With r2SCAN+SOC, we obtain for intermetallic SrAu₃(11-20) (R-3m) (7.0 Å thick layer) a computed band gap of 0.00 eV.

With HSE06, we obtain for intermetallic Ni₃Cu₂Ga (C2/m) (remark: doubtful) a computed band gap of 0.00 eV.

With PBEsol, we obtain for lanthanum iridium platinum silicide (LaIrPtSi₂) (P4/nmm) a computed band gap of 0.00 eV.

With PBEsol+D3, we obtain for a two-dimensional structure of ordered InGaSe₂.₅Te₀.₅ (Cm) (1 monolayer) a computed band gap of 0.52 eV.

Calculations on a (110)-oriented film of cesium sodium titanium chloride (Cs₂NaTiCl₆) (thickness ≈ 11 Å, I substituted for the outermost Cl) with PBEsol yield a computed band gap of 0.00 eV.

With TM, we obtain for intermetallic Co₂Pd₃Mn₄ (C2/m) a computed band gap of 0.00 eV.

Calculations on Hg3Se2Te (Cc) with HSE06 yield a computed band gap of 0.00 eV.

With HSE06, we obtain for intermetallic TiZr₈ (P6/mmm) a computed band gap of 0.00 eV.

Calculations on intermetallic Ta₅RhPt₄ (P4/mmm) with PBEsol yield a computed band gap of 0.00 eV.

With HSE06, we obtain for the (11-20) surface of Cr3N (P6322) (11.5 Å film) a computed band gap of 0.00 eV.

Calculations on the (001) face of cesium mercury gallium telluride (CsHg₂GaTe₄) (I222) (9.4 Å thick layer) with HSEsol yield a computed band gap of 2.38 eV.

Calculations on hafnium tin sulfide (HfSn₃S₈) (Cm) with HSE06+D3(BJ) yield a computed band gap of 2.01 eV.

Calculations on the (11-20) surface of MgCdZn2Te4 (P3m1) (11.0 Å film) with HSE06 yield a computed band gap of 2.70 eV.

With PBEsol, we obtain for La3Cu4P4O2 (I4/mmm) a computed band gap of 0.00 eV.

Calculations on the (110) surface of Ti4Ta4W3 (C2/m) (8.9 Å film) with optPBE-vdW yield a computed band gap of 0.00 eV.

Calculations on ordered AlTeBr₀.₅I₀.₅ (P1) with DD-PBE0 yield a computed band gap of 3.23 eV.

Calculations on Ni₃Te₂Se₄(110) (C2/m) (3.6 Å thick layer) with HSEsol yield a computed band gap of 0.00 eV.

With GW (G₀W₀@HSE06), we obtain for ordered In₀.₈Al₀.₂P₀.₆Sb₀.₂As₀.₂ (Cm) a computed band gap of 1.06 eV.

Calculations on PbGe₅Se₆ (P-62m) with optPBE-vdW yield a computed band gap of 0.00 eV.

With HSE06, we obtain for the (11-20) face of hafnium niobium molybdenum carbide (Hf₂NbMoC₄) (R3m) (6.4 Å thick layer) a computed band gap of 0.00 eV.

Experiment gives bulk CrB (orthorhombic, Bf type, Cmcm) a band gap of 0 eV (metallic, no gap). With r²SCAN, we obtain for tetragonal CrB(100) (5.8 Å thick layer) (remark: doubtful) a computed band gap of 0.00 eV.

With PBEsol, we obtain for AgIBr₂(100) (C2/m) (3.7 Å thick layer) a computed band gap of 0.80 eV.

Calculations on intermetallic Ni₃Fe(11-20) (R-3m) (7.4 Å thick layer) with r²SCAN yield a computed band gap of 0.00 eV.

In experiments on bulk SrCu2As2 (I4/mmm), the band gap is 0 eV (metallic, no gap). With optPBE-vdW, we obtain for the (100) face of strontium copper arsenide (SrCu₂As₂) (P4/nmm) (10.6 Å thick layer) a computed band gap of 0.00 eV.

Calculations on the (100) surface of Rb4GaI5 (I4) (5.6 Å film) with HSE06 yield a computed band gap of 3.61 eV.

With rMS-RPBEl, we obtain for MgYPdAu (F-43m) a computed band gap of 0.00 eV.

With HSE06, we obtain for Li₂SnS₂O (P1) a computed band gap of 2.71 eV.

With HSE06, we obtain for BaPd2Ge (P63/mmc) a computed band gap of 0.00 eV.

Calculations on a two-dimensional structure of zirconium vanadium telluride (Zr₃VTe₈) (R-3m) (2 layers thick) with LDA yield a computed band gap of 0.00 eV.

Calculations on rubidium rhenium chloride (Rb₂ReCl₆) (Fm-3m) with HSEsol (remark: not the ground state) yield a computed band gap of 2.79 eV.

Calculations on KHSeO₃(110) (P-1) (10.0 Å thick layer) with TASK yield a computed band gap of 5.61 eV.

Experiment gives TiSe2 (P-3c1) a band gap of 0.15 eV (film, 1 layer, 10 K, ARPES). With HSE06+D3(BJ), we obtain for titanium selenide (TiSe₂) (P-3c1) (remark: doubtful: the result may owe much to the strain of another method's geometry) a computed band gap of 0.00 eV.